Simulation summary

| Compound | Space group | Case | Method | Remark | Result | experiment |
|---|---|---|---|---|---|---|
| monoclinic zirconia | No. 14 | - | GGA-PBEsol | - | cell length a 5.131 Å; b lattice parameter 5.215 Å; c lattice constant 5.297 Å; ρ 5.856 g/cm3; mean nearest-neighbor separation 2.084 Å; cell angle beta (conventional cell) 99.58 deg | a = 5.145, b = 5.208 Å (monoclinic (baddeleyite), on the paper's own axes), density 5850 kg/m³ (monoclinic baddeleyite, 298 K) |
| rock-salt vanadium carbide | - | Ti atom occupying a vanadium lattice site, 1 in 16 | SCAN | - | N(E) within ~0.4 eV of EF 0.531 states/eV per atom | - |
| PdNiGe₂ (palladium nickel germanide) | No. 26 | - | GGA-PBEsol | - | N(E) within ~0.2 eV of EF 0.259 states/eV per atom | - |
| 2H-molybdenum ditelluride | - | 2D sheet, 1 layer | LDA | - | cleavage energy Ecl 0.25 J m-2 | - |
| ScAlN2 | Cm | - | PET-MAD-S 1.6 (machine-learned potential) | - | atomic volume 12.4 Å^3/atom | - |
| ordered TlBr₀.₅Cl₀.₅ | No. 123 | - | GGA-PBE | doubtful: it includes the strain energy of another functional's geometry | formation energy referenced to the Fm-3m phases of TlBr and TlCl 6.560 meV/atom | - |
| zirconium ditelluride | - | 2D sheet | GGA-PBEsol | - | workfunction 4.90 eV | - |
| CrFe₄ intermetallic | No. 12 | (100) surface, 5.7 Å film | GGA-PBE | doubtful: it includes the strain energy of another functional's geometry | surface energy γ 2.90 J m-2 | - |
| villiaumite (sodium fluoride) | - | (001) surface, 6.8 Å film | LDA | - | ionization potential (IP) 7.17 eV | - |
| Hg₂ZnTeS₂ | No. 8 | neutral Hg antisite on the Te site, 30-atom cell, from the pure elements | SevenNet-0 (machine-learned potential) | - | formation energy E_f 1.11 eV | - |
| MgCdZnTe3 | P3m1 | (11-20) surface, 4.5 Å film | HSE06@PBE | - | ionization potential (IP) 6.07 eV | - |
| Ge₅SiAsP₅ | No. 8 | - | r2SCAN+D3(BJ) | - | CBM effective mass 0.41 m_e | - |
| InGaAl₂O₆ (indium gallium aluminum oxide) | No. 146 | - | r²SCAN | doubtful | hole conductivity effective mass (directional harmonic mean) 2.249 m_e | - |
| ordered Mg₀.₇₅Zn₀.₂₅O | No. 47 | - | GGA-PBEsol | - | atomic volume 9.4 Å^3/atom | - |
| Co | Fm-3m | Mn substituting for Co, 6.25% Mn | GGA-PBEsol | - | cell length a 3.481 Å; mean distance between the dopant and its 12 nearest neighbours 2.487 Å; relative change in volume per atom 0.872 % | - |
| (11-20) CdZnSeTe surface | No. 160 | 8.4 Å film | LDA | - | mean nearest-neighbor separation 2.494 Å; height difference between the highest and lowest nuclei in the film 7.381 Å; shortest interatomic distance 2.392 Å | - |
| ordered Cd₀.₅Zn₀.₅Br₂ | No. 12 | 2D sheet, 2 layers | PBE+D3(BJ) | - | computed lowest direct band-gap energy E_dir 3.130 eV | - |
| HfTi₆N₇ (hafnium titanium nitride) | No. 2 | - | GGA-PBE | - | N(E) within ~0.4 eV of EF 0.413 states/eV per atom | - |
| ordered In₀.₈Al₀.₂P | No. 160 | - | GGA-PBEsol | - | CBM effective mass 0.06 m_e | - |
| ZrV₂ intermetallic | No. 141 | under +2.4% of biaxial strain in the (001) plane | GGA-PBEsol | - | N(E) within ~0.4 eV of EF 1.809 states/eV per atom | - |
| (110) rock-salt hafnium carbide surface | No. 225 | 9.9 Å film | GGA-PBE | - | N(E) within ~0.2 eV of EF 0.310 states/eV per atom | - |
| CaMgF4 | I41md | - | PBEsol+D3(BJ) | - | formation energy referenced to the P42/mnm phases of MgF₂ and CaF₂ 31.00 meV/atom | - |
| (0001) corundum vanadium sesquioxide surface | No. 167 | 9.5 Å film | GGA-PBEsol | - | N(E) within ~0.2 eV of EF 0.606 states/eV per atom; degree of spin polarisation around EF 28.81 % | - |
| SnGeSeTe | No. 6 | 2D sheet, 1 layer | PBE0@PBE | doubtful | E_vac − E_CBM 3.64 eV | - |
| TiSiN₂O | No. 9 | - | MACE-MPA-0+D3(BJ) (machine-learned potential) | doubtful: it relaxed to a cell whose proportions differ from the given one's by over 8% | arithmetic mean of the Voigt and Reuss shear moduli 51.17 GPa; E_Hill 132.2 GPa; ν_VRH 0.292; speed of sound (longitudinal, polycrystalline) 7.653 km s⁻¹; S-wave velocity of the polycrystalline material 4.146 km s⁻¹; Debye temperature (elastic) 580.1 K | - |
| Si₄Ge₃C | No. 160 | Sb atom occupying a Si lattice site (site 2 of 2), under +3% of biaxial strain in the (111) plane, 1 in 16 | GFN1-xTB (tight binding) | - | N(E) within ~0.4 eV of EF 0.151 states/eV per atom | - |
| MoSSe | No. 187 | Ta atom occupying a Mo lattice site (next to 6 Se), 1 in 8 | vdW-DF-cx | doubtful: it includes the strain energy of another functional's geometry | energy of substitution -0.12 eV | - |
| (001) baddeleyite-type titanium dioxide surface | - | 7.5 Å film | r²SCAN | - | surface energy γ 0.91 J m-2 | TiO2 (rutile, P42/mnm): mean surface energy 2.2 J/m² (anhydrous surface) |
| CdMnBr₂Cl₂ | - | 2D sheet | WC | - | magnetic moment 0.83 μB/atom | - |
| (010) Si₂GeN₄ surface | No. 11 | 4.4 Å film | GGA-PBEsol | - | computed energy gap 0.71 eV | - |
| ordered Ta₀.₅Nb₀.₅N | No. 187 | vanadium atom occupying a Ta lattice site, 1 in 9 | GGA-PBE | - | N(E) within ~0.4 eV of EF 0.203 states/eV per atom | - |
| ordered Ta₀.₅Nb₀.₅C | No. 187 | - | RPBE | - | computed energy gap 0.00 eV | - |